Simulation summary

La3GeN(100) [No. 127], 3.5 Å film by r2SCAN => average nearest-neighbor distance 2.535 Å, geometric slab thickness excluding atomic radii 2.294 Å, minimum interatomic distance 2.301 Å
ZrNi2Zn3 [P6/mmm], neutral Zr-on-Zn antisite, 36-atom cell by HSE06 => density of electronic states g(E) within roughly 0.4 eV on either side of the Fermi level 0.412 states/eV per atom
MgAl2B6 [No. 191] by HSE06 => density of electronic states g(E) within roughly 0.2 eV on either side of the Fermi level 0.079 states/eV per atom
Cd3ZnHgSeTe4 [No. 6] by PBEsol => volume 31.6 Å³/atom
YNbO4(010) [No. 13], 16.2 Å film by r²SCAN+D3(BJ) => computed Eg 3.58 eV; vs measured: bulk YNbO4 (monoclinic fergusonite, C2/c): band gap = 4.55 eV (powder, UV-vis diffuse reflectance)
Ag2HgSnSe2Te2 [No. 42] by PBEsol => unit cell dimension a 8.721 Å, lattice constant b 8.915 Å, unit-cell parameter c 12.38 Å, calculated density 6.542 g/cm³, average nearest-neighbor distance 2.648 Å, average distance d_avg from Se to the 4 nearest atoms 2.634 Å
dehydroxylated pyrophyllite (Al2Si4O11) [No. 2], freestanding sheet, 2 layers by rVV10 => E_vac − E_VBM 7.07 eV
ZrAu2Al2 [No. 129] by PET-OMat-S (machine-learned potential) => isotropic shear modulus μ (Hill approximation) 27.22 GPa, Young's modulus (Voigt–Reuss–Hill average) 75.94 GPa, elastic constant C11 135.3 GPa, elastic constant C12 108.2 GPa, elastic constant C13 112.6 GPa, elastic constant C33 150.3 GPa
VNi6Si [P4/mmm], Pt substituting for Ni (next to 8 Ni and 4 Si), 4.17% Pt by PBEsol (remark: doubtful: the average over energy may be far from the value at the Fermi level itself, and can even change the other way) => density of electronic states g(E) within roughly 0.4 eV on either side of the Fermi level 0.835 states/eV per atom
rutile-type IrO2, lead dopant on an iridium site, 1 in 8 by PBEsol => density of electronic states g(E) within roughly 0.4 eV on either side of the Fermi level 0.462 states/eV per atom
gamma-InSe [No. 160], carbon dopant on an indium site (site 2 of 2), 1 in 14 by r²SCAN+D3(BJ) => unit cell dimension a 3.972 Å, unit-cell parameter c 25.11 Å, ⟨d⟩ from the doped site to its 4 NNs 2.149 Å, per-atom volume change ΔV/V0 -3.596 %
Mg2CdN2(110) [No. 139], 4.4 Å film by HSE03 (remark: doubtful: this k-mesh is coarse for a metal) => EA 3.34 eV
SiO2 [No. 9], bromine dopant on an oxygen site (site 2 of 4), 1 in 24 by r2SCAN => ΔE_sub 6.20 eV
MgPb7Se4S4 [No. 8] by PBEsol => effective mass of electrons 0.18 m_e
LaAuGa2Al4 [No. 123], mercury dopant on a gold site, 25% Hg by HSE06 => density of electronic states g(E) within roughly 0.4 eV on either side of the Fermi level 0.214 states/eV per atom
AcPtI, sheet by revTPSS => computed max. energy gap near EF 0.550 eV, computed HOMO-LUMO gap 0.550 eV